Within Boltzmann equation in r²SCAN, with Sn's mass set to 91.2, orthorhombic calcium stannate (temperature: 300, mass of: Sn, mass: 91.2) is found to have a share of the lattice thermal conductivity that is tunnelling between modes at 300 K by the Boltzmann equation in r2SCAN, with one element's mass changed of 8.44 %, a share of the heat-carrying phonons' scattering that is by four-phonon collisions at 300 K by the Boltzmann equation in r2SCAN, with one element's mass changed of 14.4 %, a free path beyond which half of the heat is carried at 300 K by the Boltzmann equation in r2SCAN, with one element's mass changed of 34.3 nm, a lattice thermal conductivity along a at 300 K by the Boltzmann equation in r2SCAN, with one element's mass changed of 6.74 W/(m K), a lattice thermal conductivity along b at 300 K by the Boltzmann equation in r2SCAN, with one element's mass changed of 7.25 W/(m K) and a lattice thermal conductivity along c at 300 K by the Boltzmann equation in r2SCAN, with one element's mass changed of 7.29 W/(m K). Within HSE, Y2PbTe (space group P4/mmm) is found to have a calculated band gap of 0.0 eV. SrZrO3 (strontium zirconate) (space group Cmcm, orthorhombic) was studied in r²SCAN+rVV10, where its formation energy equals -3.6 eV/atom. Experimentally, SrZrO3 (Pnma) has a formation enthalpy of -1767.3 kJ/mol (298 K). CaPtIn (space group Pnma) was studied in r²SCAN, where its volume equals 22 Å³/atom. Experimentally, it has a volume of 22.16 Å³/atom (diffraction). ScPaS4 (space group R-3m) was studied in r²SCANh, where its electronic permittivity equals 9.66, its lowest optical vibration at Γ equals 70 cm⁻¹ and its highest vibration at Γ, with the longitudinal shift equals 349 cm⁻¹. SrNi2F6 (space group P-31m, trigonal) was studied in Boltzmann equation in r²SCAN+U, where its share of the lattice thermal conductivity that is tunnelling between modes in r2SCAN+U at 300 K equals 6.59 % and its mean width of the phonons, as a share of their frequency, in r2SCAN+U at 300 K equals 2.6 %. Within r²SCAN, Pm6CdIn5 (space group Immm, orthorhombic) is found to have a bulk modulus of 58 GPa. Al2Se3 (aluminum selenide) (space group I4_1md, tetragonal) was studied in r²SCAN+rVV10, where its density equals 3.55 g/cm³ and its cohesive energy equals 4.09 eV/atom. When Al2Se3 (phase not stated) is measured, the cohesive energy is 3.93 eV per atom (heats of formation). When Al2Se3 (wurtzite, P63mc) is measured, the density is 3.9 g/cm³. Within HSE, PbVO3 (space group P4mm) (temperature: 300) (remark: without scattering by spins) is found to have a lattice thermal conductivity in its best direction at 300 K by the Boltzmann equation in HSE06 of 13.00 W/(m K), a mean lattice thermal conductivity with one isotope of each element at 300 K by the Boltzmann equation in HSE06 of 10.96 W/(m K), a lattice thermal conductivity along a at 300 K by the Boltzmann equation in HSE06 of 13.00 W/(m K), a lattice thermal conductivity along b at 300 K by the Boltzmann equation in HSE06 of 13.00 W/(m K) and a lattice thermal conductivity along c at 300 K by the Boltzmann equation in HSE06 of 6.79 W/(m K). Within r²SCAN, Ho2Ni2Sn (space group P4/mbm, tetragonal) (remark: 4f moments left out) is found to have a net magnetic moment of 0.0 μB/atom. CuMg2AlSe4 (space group I-4, tetragonal) was studied in r²SCAN+rVV10, where its net magnetic moment equals 0.0 μB/atom. MgTe (magnesium telluride) (space group F-43m, cubic) was studied in HSE, where its volume equals 34 Å³/atom. When MgTe (P63mc) is measured, the volume is 33.00 Å³/atom (diffraction). KTa2Se4 (space group Pm, monoclinic) was studied in GGA-PBEsol, where its formation energy equals -0.9 eV/atom. Within r²SCAN's bands fitted to HSE06's (with spin-orbit coupling), Ag2SiSe3 (space group Cmc21) is found to have a band gap of the bands used, in HSE06 with spin-orbit coupling of 1.49 eV. Sn(PO4)F (space group Pnma, orthorhombic) was studied in HSE, where its calculated least direct gap equals 4.98 eV and its calculated band gap with spin-orbit coupling equals 4.97 eV. CsSbF6 (cesium hexafluoroantimonate) (space group R-3, rhombohedral) was studied in optB86b-vdW, where its volume equals 18 Å³/atom. Experimentally, it has a volume of 18.62 Å³/atom (diffraction). Sc2Tc3Si4 (space group P2_1/c, monoclinic) was studied in r²SCAN, where its net magnetic moment equals 0.0 μB/atom. Within r²SCAN, the (301) surface of BaCd4Ge2 (space group P42/mnm) is found to have a surface energy of 0.6 J/m2. CaTi(BO3)2 (space group R-3, rhombohedral) was studied in HSE, where its formation energy equals -2.9 eV/atom. Within r²SCANh, Bi2O2(SO3) (space group P1, triclinic) is found to have a net magnetic moment of 0.0 μB/atom. Within TASK, GaAlTe3 (space group Cc, monoclinic) is found to have a calculated excess of the least direct gap over the band gap in TASK of 0.36 eV. CaTa2N4 (space group Ama2) was studied in DD-r²SCANH with spin-orbit coupling, where its calculated band gap equals 2.0 eV. Cu3GaTe4 (space group I-42m, tetragonal) (temperature: 300, grain: 20) was studied in Boltzmann equation in r²SCAN+rVV10, where its mean width of the phonons, as a share of their frequency, at 300 K by the Boltzmann equation in r2SCAN equals 1.15 % and its share of the lattice thermal conductivity that is tunnelling between modes at 300 K by the Boltzmann equation in r2SCAN equals 0.91 %. A (111)-oriented surface of CePdIn4 (space group Cmcm, orthorhombic) was studied in r²SCAN, where its work function equals 3.7 eV.